According to PBEsol, fcc magnesium has a density of states N(E) averaged over approximately EF ± 0.2 eV of 0.464 states/eV per atom, an average electron speed at the Fermi level of 11.45 10⁵ m/s, an arithmetic mean of the Voigt and Reuss shear moduli of 15.86 GPa, an aggregate Young's modulus Y (VRH) of 41.66 GPa, an elastic modulus C11 of 47.45 GPa and an elastic modulus C12 of 32.00 GPa. When Mg (P63/mmc) is measured, the shear modulus is 16.5 GPa (298 K). When Mg (hexagonal, P63/mmc) is measured, the Young's modulus is 44.7 GPa (298 K).
At the HSE06@PBE level, yttrium(III) selenide (Y2Se3) (space group #166) shows a calculated energy band gap of 2.41 eV.
According to PBE, Ba2ZnSb2 (space group #72) (-1% biaxial strain in the (001) plane) has an E_strain of 1.970 meV per atom and a ⟨σ∥⟩ (tension positive) of -0.899 GPa.
At the MACE-MPA-0 (machine-learned potential) level, BaAl2HfO6 (space group #44) shows a minimum optical phonon frequency ω_min at the Γ point (imaginary modes negative) of -179.0 1/cm.
At the PET-OMat-S (machine-learned potential) level, Hf3Si3N8 (space group #146) shows a minimum optical phonon frequency ω_min at the Γ point (imaginary modes negative) of 86.58 1/cm.
At the SevenNet-0 (machine-learned potential) level, MnP-type chromium arsenide shows a volume of 16.0 Å³/atom. Experimentally, it has a volume of 15.57 Å³/atom (diffraction).
According to GW (G0W0@PBE), zinc blende cadmium telluride (space group #216) has a calculated energy band gap of 1.32 eV. In the lab, it shows a band gap of 1.5 eV (zinc blende).
At the revPBE level, W6PtAl (space group #200) (+1.5% biaxial strain in the (001) plane) shows a density of states N(E) averaged over approximately EF ± 0.2 eV of 0.452 states/eV per atom.
According to MACE-MPA-0 (machine-learned potential), tetragonal LaC2 (space group I4/mmm) (-0.8% uniaxial strain along [001]) has a minimum optical phonon frequency ω_min at the Γ point (imaginary modes negative) of 257.0 1/cm.
At the PET-OMat-S (machine-learned potential) level, Ta3Ga2 (space group #127) shows a volume of 16.7 Å³/atom.
According to PBE, Ca6SiGeO2 (space group #44) (+2.4% uniaxial strain along [100], other dimensions held) (remark: doubtful: the gap is so narrow that the bands may be crossed or inverted) has a calculated energy band gap of 0.12 eV. Experimentally, unstrained Ca6SiGeO2 (alloy, Pnma) has a band gap of 0.84 eV (diffuse reflectance).
According to PBE, CrAu4 (space group #87) (-0.5% uniaxial strain along [100]) has a unit cell dimension c of 4.097 angstrom, a density of 16.05 g/cm3, an average distance from each atom to its closest neighbor of 2.878 angstrom, a shortest bond length from Cr to its first coordination sphere of 2.889 angstrom, a maximum distance from Cr to its first-shell neighbors of 2.912 angstrom and a mean transverse strain ε_trans of 0.208 %.
At the HSE06 level, MgZnO2 (space group P3m1) shows a calculated minimum vertical band gap of 3.008 eV. Measurements on MgZnO2 (alloy, P63mc) find a band gap of 4.5 eV (film).
At the PBEsol level, Zn4TeSe3 (space group R3m) shows an effective mass of electrons of 0.08 m0.
At the PBE level, ZrPtSb2Cl2 (space group P2/m) (remark: doubtful) shows a density of states N(E) averaged over approximately EF ± 0.2 eV of 0.348 states/eV per atom.
At the r²SCAN level, Mn2AgO4 (space group #227) shows a magnetization M of 1.00 μB/atom.
At the PET-OMat-S (machine-learned potential) level, moganite (silica) shows a volume of 13.7 Å³/atom. In experiments on it, the volume is 12.67 Å³/atom (298 K, diffraction).
According to r²SCAN, ZnCdIn4Se8 (space group #5) (+1% uniaxial strain along [001], other dimensions held) has a calculated minimum vertical band gap of 1.420 eV.
According to PBE, SrZn2Ge2 (space group #139) (-2% biaxial strain in the (001) plane) has a density of states N(E) averaged over approximately EF ± 0.2 eV of 0.320 states/eV per atom, an E_strain of 4.934 meV per atom and a ⟨σ∥⟩ (tension positive) of -1.771 GPa.
According to PBE+D3(BJ), W2Mo2Se5Te3 (space group #156) has an enthalpy of formation of -0.43 eV atom⁻¹.
According to HSE06@PBE, wurtzite-derived zinc silicon nitride (at 5 GPa) has a calculated energy band gap of 5.08 eV.
At the PW91 level, TlVC2 (space group #160) (remark: doubtful: it includes the strain energy of another functional's geometry) shows an enthalpy of formation of 0.94 eV atom⁻¹.
According to PBE0, ScAlN2 (space group P3m1) has a calculated energy band gap of 5.42 eV.
According to r²SCAN, Mg3ZnO4 (space group #65) has a volume of 9.4 Å³/atom.
According to PBEsol, Ba2InNbO6 (space group P4/mmm) (+3% biaxial strain in the (001) plane, other dimensions held) has an average distance from each atom to its closest neighbor of 2.213 angstrom, a shortest bond length from Ba to its first coordination sphere of 2.877 angstrom and a maximum distance from Ba to its first-shell neighbors of 3.093 angstrom.
According to r²SCAN+rVV10, GeSn2N4 (space group #122) (remark: without LO-TO splitting) has an ω_max(Γ) of 793 1/cm.
At the r²SCAN level, InBN2 (space group #25) (remark: doubtful: it includes the strain energy of another functional's geometry) shows an enthalpy of formation of -0.07 eV atom⁻¹.
According to PBE, In2GaPSb2 (space group #156) (remark: without LO-TO splitting) has an ω_max(Γ) of 287 1/cm.
According to PBEsol, Cr2HF (space group #115) (at 3 GPa) (remark: not the ground state; doubtful) has a volume of 9.9 Å³/atom.
According to PBEsol, matlockite (PbFCl) has an elastic modulus C33 of 71.32 GPa, an elastic modulus C44 of 20.71 GPa, a Poisson's ratio (Voigt–Reuss–Hill average) of 0.336, a polycrystalline longitudinal elastic wave velocity vl of 3.430 km/s, an isotropic aggregate VS of 1.703 km/s and an elastic Debye temperature θD of 210.5 K.
According to WC, rutile vanadium dioxide (+2.4% biaxial strain in the (001) plane, other dimensions held) has a magnetization M of 0.33 μB/atom.
According to HSE06, CaMg2PBi (space group P3m1) has a calculated minimum vertical band gap of 1.244 eV.